crystal; symmetry; case; functional; remark; result; observed
stishovite (silicon(IV) oxide); P42/mnm; (110) surface, t_film = 5.9 Å; HSE06@PBE; -; valence band maximum below the vacuum level 9.51 eV; SiO2 (amorphous): ionisation energy = 9.4 eV
C49 titanium disilicide; -; -; PBE; doubtful: it includes the strain energy of another functional's geometry; formation energy -0.58 eV atom⁻¹; TiSi2 (Fddd): formation enthalpy = -170.9 kJ/mol (powder, high-temperature calorimetry)
W2CrMoO12; Imm2; -; r2SCAN; -; computed band gap E_g 0.34 eV; -
Al4 N1 Sb3; P-43m; -; PBEsol; doubtful; DOS within ~0.4 eV of E_F 0.320 states/eV per atom; -
Ge2 Mg1 O6 Zn1; R3; -; SevenNet-l3i5 (machine-learned potential); -; "shear modulus (VRH average) 70.52 GPa; isotropic Young's modulus in the Voigt–Reuss–Hill (VRH) scheme 184.6 GPa; stiffness matrix element C11 316.3 GPa; stiffness matrix element C12 133.5 GPa; stiffness matrix element C13 78.55 GPa; stiffness matrix element C33 254.6 GPa"; -
Sb1 Sc1 Se2 Te1; R3m; -; MACE-MPA-0+D3(BJ) (machine-learned potential); -; incompressibility 40 GPa; -
HfO2; P42/nmc; (100) surface, 5.4 Å film; PBEsol; -; "average nearest-neighbor distance ⟨d_NN⟩ 2.064 Å; z_max − z_min of the slab's atomic positions 3.693 Å; min. internuclear distance 2.026 Å"; -
Sr2HfSnO6; I4/m; -; r2SCAN+D3(BJ); -; formation energy -3.13 eV atom⁻¹; -
Al1 As1 Ga3 P3; P3m1; neutral gallium vacancy (VGa) (next to 3 As and 1 P), 32 atoms/cell; r2SCAN; doubtful: the moment doesn't fit the electron count, so bands are partly filled on this k-mesh; "computed max. energy gap near E_F 0.898 eV; computed HOMO-LUMO gap 0.000 eV"; -
RhCuAl4; I422; -; PBEsol; -; "a-axis lattice constant 5.998 Å; length of lattice vector c 4.991 Å; volumetric mass density 5.074 g/cm³; average nearest-neighbor distance ⟨d_NN⟩ 2.543 Å; min. internuclear distance 2.495 Å"; -
w-BN; P63mc; (11-20) surface, 8.9 Å film; HSE06@PBE; -; computed minimum direct band gap 5.774 eV; BN (hexagonal (h-BN), P63/mmc): smallest direct gap = 6.4 eV (film, 300 K, photocurrent spectroscopy)
Pt1 Sn4; C2/c; neutral tin vacancy (VSn), 30-atom supercell, Sn-rich conditions; r2SCAN; -; E_form 0.79 eV; -
Al4 In4 S3 Se3 Te2; P3m1; -; LDA; -; V/N 26.1 Å^3/atom; -
Li1 Na2 S3; Amm2; -; HSE06; -; computed band gap E_g 1.57 eV; -
Sb4SSeTe4; Cm; sheet, 1 layer; PBE+D3(BJ); doubtful; valence band maximum below the vacuum level 5.55 eV; -
Ge3 N4 O2 Si1; P1; -; LDA; doubtful: it includes the strain energy of another functional's geometry; formation energy -1.13 eV atom⁻¹; -